First-principles data

Calculations on HfZr3O8 [P-4m2] with DFT-PBE yield a lattice parameter a of 3.616 Å, a c of 10.54 Å, a crystal density of 6.985 g/cm3, an average nearest-neighbor distance of 2.076 Å, a smallest first-neighbour distance of oxygen of 2.073 Å and a largest O–ligand distance in the first coordination shell of 2.079 Å.

As measured, MoIr (Pmma) has a = 4.429, b = 2.752, c = 4.804 Å (polycrystal, X-ray powder diffraction, on the paper's own axes). Calculations on B19 MoIr [Pmma] with DFT-PBEsol yield a lattice parameter a of 4.412 Å, a lattice parameter b of 2.747 Å, a c of 4.799 Å, a crystal density of 16.46 g/cm3 and an average nearest-neighbor distance of 2.702 Å.

Calculations on TiSi3C4 [R3m] with DFT-PBEsol yield a lattice parameter a of 3.123 Å, a c of 31.14 Å, a crystal density of 3.412 g/cm3 and an average nearest-neighbor distance of 1.903 Å.

Experiment gives PtNi3 (L1_2, Pm-3m) at ambient pressure a = 3.65 Å. Calculations on Cu3Au-type PtNi3 (at 6 GPa) with DFT-PBE yield a lattice parameter a of 3.622 Å, a crystal density of 12.97 g/cm3, an average nearest-neighbor distance of 2.561 Å, a smallest first-neighbour distance of nickel of 2.561 Å, a largest Ni–ligand distance in the first coordination shell of 2.561 Å and a ΔV/V of -2.662 %.

Experiment gives unstrained ZrO2 (P42/nmc) a = 3.596, c = 5.177 Å (diffraction). Experiment gives unstrained ZrO2 (tetragonal, P42/nmc) a density of 6.1 g/cm³ (theoretical density). With DFT-PBE, we obtain for tetragonal ZrO2 (-3.6% biaxial strain in the (001) plane) a lattice parameter a of 3.481 Å, a c of 5.369 Å, a crystal density of 6.291 g/cm3, an average nearest-neighbor distance of 2.034 Å, a smallest first-neighbour distance of zirconium of 2.034 Å and a largest Zr–ligand distance in the first coordination shell of 2.034 Å.

With PBE+U, we obtain for LiV3Mn2O8 [C2/m] a lattice parameter a of 10.42 Å, a lattice parameter b of 6.097 Å, a c of 6.107 Å and a β angle of the conventional unit cell of 125.4 degrees.

Calculations on Ba3ZrSn2O9 [P4/mmm] (-1.2% biaxial strain in the (001) plane) with DFT-PBE yield a lattice parameter a of 4.153 Å, a c of 12.63 Å, a crystal density of 6.743 g/cm3, an average nearest-neighbor distance of 2.252 Å, a smallest first-neighbour distance of barium of 2.937 Å and a largest Ba–ligand distance in the first coordination shell of 2.978 Å.

Experimentally, unstrained WC (P-6m2) has a density of 15.63 g/cm³ (given as specific gravity). Experimentally, unstrained WC (hP2, P-6m2) has a = 2.91 Å. With DFT-PBE, we obtain for hexagonal WC [P-6m2] (+1.5% biaxial strain in the (0001) plane) a lattice parameter a of 2.968 Å, a c of 2.834 Å, a crystal density of 15.04 g/cm3, an average nearest-neighbor distance of 2.224 Å, a smallest first-neighbour distance of carbon of 2.224 Å and a largest C–ligand distance in the first coordination shell of 2.224 Å.

With DFT-PBEsol, we obtain for ScInSi2O7 [C2] a lattice parameter a of 6.572 Å, a lattice parameter b of 8.582 Å, a c of 4.727 Å, a crystal density of 4.187 g/cm3 and an average nearest-neighbor distance of 1.726 Å.

Experimentally, Sb (Pm-3m) has a = 3.16 Å (diffraction). Experimentally, Sb (α, R-3m) has a density of 6.68 g/cm³. With DFT-PBE, we obtain for simple cubic Sb a lattice parameter a of 3.115 Å, a crystal density of 6.691 g/cm3 and an average nearest-neighbor distance of 3.115 Å.

In the lab, TiO2 (Pbcn) shows a = 4.531, b = 5.501, c = 4.906 Å (powder, on the paper's own axes). In the lab, unstrained TiO2 (α-PbO2 type, orthorhombic, Pbcn) shows a density of 4350 kg/m³ (theoretical (X-ray) density). With DFT-PBEsol, we obtain for TiO2-II [Pbcn] (-0.8% uniaxial strain along [001]) a lattice parameter a of 4.557 Å, a lattice parameter b of 5.509 Å, a c of 4.847 Å, a crystal density of 4.360 g/cm3, an average nearest-neighbor distance of 1.869 Å and a smallest first-neighbour distance of oxygen of 1.869 Å.

With DFT-r2SCAN, we obtain for Hf5N5O2 [C2/m] (-0.5% uniaxial strain along [010]) a lattice parameter a of 10.36 Å, a lattice parameter b of 3.036 Å, a c of 9.072 Å, a crystal density of 12.02 g/cm3, an average nearest-neighbor distance of 2.158 Å and a smallest first-neighbour distance of hafnium of 2.103 Å.